DFT results

Calculations on trigonal ordered In$_{0.75}$Ga$_{0.25}$P$_{0.25}$As$_{0.75}$ (P3m1) ((0001)-plane biaxial strain: -0.75%) with DFT-r2SCAN yield a cell parameter a of 4.164 Å, a c lattice constant of 13.89 Å, a density of 5.336 g/cc, an average nearest-neighbor distance ⟨d$_{NN}$⟩ of 2.537 Å, a minimum first-shell distance around P of 2.553 Å and a largest P–ligand distance in the first coordination shell of 2.556 Å.
Calculations on KRbMnF5 (Pmmm) with DFT-HSE06 yield a cell parameter a of 4.148 Å, a lattice constant b of 5.861 Å, a c lattice constant of 6.150 Å, a density of 3.049 g/cc and an average nearest-neighbor distance ⟨d$_{NN}$⟩ of 2.168 Å.
Calculations on orthorhombic PuPd (Pnma) with DFT-PBEsol (remark: doubtful) yield a cell parameter a of 7.119 Å. When it is measured, a = 7.028, b = 4.751, c = 5.658 Å (diffraction, on the paper's own axes).
With DFT-r2SCAN, we obtain for trigonal Nb$_{4}$V$_{2}$Mo$_{3}$ (P$\bar{3}$m1) ((0001)-plane biaxial strain: -2%) a cell parameter a of 4.437 Å, a c lattice constant of 8.443 Å, a density of 8.783 g/cc, an average nearest-neighbor distance ⟨d$_{NN}$⟩ of 2.711 Å, a minimum first-shell distance around Nb of 2.700 Å and a largest Nb–ligand distance in the first coordination shell of 2.874 Å.
With DFT-PBEsol, we obtain for rhombohedral RbPrSe$_{2}$ (R$\bar{3}$m) ((10$\bar{1}$0)-plane biaxial strain: +2.4%) a cell parameter a of 4.280 Å, a c lattice constant of 24.13 Å, a density of 4.906 g/cc, an average nearest-neighbor distance ⟨d$_{NN}$⟩ of 3.073 Å, a minimum first-shell distance around Rb of 3.475 Å and a largest Rb–ligand distance in the first coordination shell of 3.491 Å. In the lab, unstrained RbPrSe2 (R-3m) shows a = 4.352, c = 23.655 Å (153 K, diffraction).
With DFT-r2SCAN, we obtain for tetragonal AgCu (P4/mmm) (under uniaxial strain of -2.25% in the [110] direction) a cell parameter a of 2.756 Å, a c lattice constant of 3.788 Å, a density of 9.896 g/cc, an average nearest-neighbor distance ⟨d$_{NN}$⟩ of 2.695 Å, a minimum first-shell distance around Ag of 2.695 Å and a largest Ag–ligand distance in the first coordination shell of 2.756 Å. Experiment gives unstrained AgCu (amorphous) a density of 9.75 g/cm³ (metallic glass).
Calculations on hexagonal TaWMo$_{2}$Co$_{12}$ (P$\bar{6}$m2) ((0001)-plane biaxial strain: +2%) with DFT-r2SCAN yield a cell parameter a of 5.176 Å, a c lattice constant of 8.082 Å, a density of 11.19 g/cc, an average nearest-neighbor distance ⟨d$_{NN}$⟩ of 2.491 Å, a minimum first-shell distance around W of 2.529 Å and a largest W–ligand distance in the first coordination shell of 2.588 Å.
Calculations on rhombohedral Al$_{4}$Zr$_{2}$C$_{5}$ (R$\bar{3}$m) with DFT-r2SCAN yield a cell parameter a of 3.341 Å, a c lattice constant of 41.00 Å, a density of 4.405 g/cc, an average nearest-neighbor distance ⟨d$_{NN}$⟩ of 2.090 Å, a minimum first-shell distance around Al of 1.936 Å and a largest Al–ligand distance in the first coordination shell of 2.159 Å.